Q: What does AM05 give for beta-lithium antimonide (+1.2% [110]/[001] shear strain)?
A: The lowest optical phonon frequency at Γ (imaginary shown as negative) is 185.1 1/cm.

Q: What does DFT (PBEsol) give for orthorhombic CsBi₂F₇ (Cmmm) (pressure: 5 GPa)?
A: The average volume per atom is 18 Å^3/atom.

Task: estimate the r2SCAN meta-GGA result for rhombohedral In₃Al₂AsSb₄ (R3m) (biaxially strained by -2% in the (10-10) plane).
Answer: average volume per atom 31 Å^3/atom

Task: estimate the optB88-vdW result for hexagonal lanthanum nitride (P6₃/mmc).
Answer: average volume per atom 21 Å^3/atom
In the lab, LaN (Fm-3m) shows a volume of 18.30 Å³/atom (diffraction).

Q: What does r2SCAN meta-GGA give for orthorhombic Na₂Be₂AsP (Imma)?
A: The hole effective mass (harmonic mean over directions) is 0.349 m₀, the max. Γ phonon freq. (computed cell) is 576.7 1/cm and the mixing enthalpy with respect to P4/nmm NaBeP and P4/nmm NaBeAs is 0.999 meV atom⁻¹.

Q: What does vdW-DF3-opt1 give for orthorhombic TaNbTiN₃ (Amm2)?
A: The mean density of states in a window of roughly ±0.2 eV centred on EF is 0.486 states/eV per atom.

Q: What does PET-OMat-S (machine-learned potential) give for rhombohedral Ge₅SSe₂Te₂ (R3m) (+2% (0001) biaxial strain, out-of-plane dimension fixed)?
A: The strain energy per atom is 6.063 meV atom⁻¹ and the average in-plane stress (tensile positive) is 1.854 GPa.

Task: estimate the mTASK result for tetragonal RbAuSe₂ (P4/mbm).
Answer: hole effective mass (harmonic mean over directions) 3.728 m₀

Task: estimate the WC result for Rb2HgSe (Fm-3m).
Answer: hole effective mass (harmonic mean over directions) 0.798 m₀

Q: What does r2SCAN meta-GGA give for orthorhombic Cd₂Zn₃Se₄Te (Imm2)?
A: The D_calc is 5.479 g/cm³, the mean distance to the closest neighbouring atom is 2.544 angstrom, the cell parameter a is 4.177 angstrom, the unit-cell parameter b is 4.198 angstrom, the cell length c is 29.88 angstrom and the avg. NN distance at the Cd site (4 neighbors) is 2.679 angstrom.

Q: What does HSE06 hybrid DFT give for rhombohedral VPbO₂ (R-3m) (uniaxially strained by +2% along [11-20], zero transverse strain)?
A: The net magnetic moment μ is 0.5 μ_B/atom.

Q: What does DFT (PBEsol) give for hexagonal zinc oxide (P6₃/m)?
A: The E_form is -1.4 eV atom⁻¹.
As measured, ZnO (P63mc) has a formation enthalpy of -348 kJ/mol (298 K).

Q: What does PET-OMat-S (machine-learned potential) give for Y3HfCu2 (P4/mmm)?
A: The bulk modulus B is 67 GPa.

Task: estimate the r2SCAN meta-GGA result for LaAu2Pt3 (Cmmm).
Answer: mean density of states in a window of roughly ±0.2 eV centred on EF 0.494 states/eV per atom, Drude plasma energy ħω_p averaged over directions 4.577 eV and (ρλ)_avg over directions 14.30 10⁻¹⁶ Ω m²

Task: estimate the SevenNet-0 (machine-learned potential) result for WPt5 (P-62m).
Answer: polycrystalline shear modulus in the Voigt-Reuss-Hill approximation 56.67 GPa, polycrystalline Young's modulus (Hill) 158.8 GPa, c11 355.1 GPa, c12 236.3 GPa, c13 211.5 GPa and c33 373.4 GPa

Task: estimate the r2SCAN meta-GGA result for CaAl2O4 (P21/m) (-0.8% biaxial strain in the (001) plane).
Answer: average volume per atom 10 Å^3/atom
Experimentally, unstrained CaAl2O4 (P21/c) has a volume of 12.73 Å³/atom (diffraction).

Task: estimate the MACE-MPA-0 (machine-learned potential) result for orthorhombic La₃Y₃Zn₃AlTl₂ (Imm2).
Answer: polycrystalline shear modulus in the Voigt-Reuss-Hill approximation 22.78 GPa, polycrystalline Young's modulus (Hill) 59.59 GPa, ν_VRH 0.308, longitudinal wave velocity of the polycrystalline aggregate 3.463 km s⁻¹, polycrystalline shear wave velocity 1.825 km s⁻¹ and elastic Debye temperature θD 203.5 K

Q: What does DFT (PBEsol) give for YAl2ScO6 (P1)?
A: The polycrystalline shear modulus in the Voigt-Reuss-Hill approximation is 61.65 GPa, the polycrystalline Young's modulus (Hill) is 164.3 GPa, the ν_VRH is 0.333, the longitudinal wave velocity of the polycrystalline aggregate is 7.606 km s⁻¹ and the polycrystalline shear wave velocity is 3.808 km s⁻¹.

Q: What does r2SCAN meta-GGA give for tetragonal Cs₅AgCl₄ (I4/mmm) (-0.8% strain applied along the [001] axis)?
A: The average volume per atom is 45 Å^3/atom.

Q: What does DFT (PBEsol) give for tetragonal Pb₃SnTi₂O₉ (P4mm) (remark: doubtful: it relaxed to a cell whose proportions differ from the given one's by over 8%)?
A: The electron effective mass m* is 0.79 m₀.

Task: estimate the DFT (PBEsol) result for tetragonal AuPd₂In (P4/mmm).
Answer: elastic Debye temperature θD 285.9 K

Q: What does r²SCAN+D3(BJ) give for trigonal Sn₂PtS₃Se₃ (P3m1) (pressure: 2 GPa)?
A: The average volume per atom is 22 Å^3/atom.

Task: estimate the r²SCAN+D3(BJ) result for orthorhombic antimony selenide (Pnma) (biaxially strained by -2% in the (010) plane) (remark: doubtful).
Answer: strain energy per atom 3.254 meV atom⁻¹

Q: What does PET-OMat-S (machine-learned potential) give for tetragonal VCr₇ (I4/mmm)?
A: The lowest optical phonon frequency at Γ (imaginary shown as negative) is 189.9 1/cm.

Task: estimate the DFT-LDA result for β-TaNO.
Answer: average volume per atom 10 Å^3/atom
Experiment gives it a volume of 10.76 Å³/atom (diffraction).

Q: What does LAK give for monoclinic Li₂AlGaI₈ (C2) (+1.5% strain applied along the [001] axis)?
A: The calculated band-gap energy is 3.3 eV.

Q: What does DFT (PBEsol) give for rhombohedral Au₃Al (R-3m)?
A: The ρab (phonon-limited, 300 K) is 10.09 uOhm cm, the c-axis electron-phonon resistivity at 300 K is 12.67 uOhm cm, the electron-phonon coupling parameter is 0.324 and the conduction-electron mean free path at 300 K is 14.83 nm.

Q: What does mTASK give for orthorhombic strontium metaniobate (Pbam) (remark: doubtful)?
A: The hole effective mass (harmonic mean over directions) is 1.706 m₀.

Task: estimate the DFT-LDA result for D022 VNi3 (I4/mmm).
Answer: average volume per atom 10 Å^3/atom
Experimentally, it has a volume of 11.14 Å³/atom (diffraction).

Q: What does r²SCAN+D3(BJ) give for monoclinic Te₄Sb₃AsBr₄ (Cm)?
A: The E_form is -0.4 eV atom⁻¹.

Task: estimate the r2SCAN meta-GGA result for fluorite-type AuIn₂ (uniaxially strained by +1.6% along [111], zero transverse strain) (remark: without LO-TO splitting).
Answer: highest-frequency Γ mode without LO–TO splitting 114 1/cm

Q: What does r2SCAN meta-GGA give for orthorhombic Ta₂NbCN₂ (Ama2)?
A: The electron-phonon coupling parameter is 0.357 and the conduction-electron mean free path at 300 K is 8.241 nm.